Simulation summary

Calculations on the yttrium scandium indium nitride YSc2InN (No. 123) (uniaxially strained by +1.5% along [110]) with HSE12 yield a calculated band gap E_g of 0.00 eV.
With HSE06+D3(BJ), we obtain for InS (R3m) (-1.2% biaxial strain in the (0001) plane) a calculated band gap E_g of 1.94 eV. In the lab, unstrained InS (Pnnm) shows a band gap of 1.9 eV (single crystal, 300 K, optical measurements).
Calculations on MgTe (F-43m) (-3% biaxial strain in the (111) plane, other dimensions held) with LDA yield a calculated band gap E_g of 2.37 eV. In experiments on unstrained MgTe (F-43m), the band gap is 3.6 eV.
With AM05, we obtain for the zirconium nickel silicide ZrNiSi (No. 186) (in the TiNiSi lattice) a calculated band gap E_g of 0.00 eV.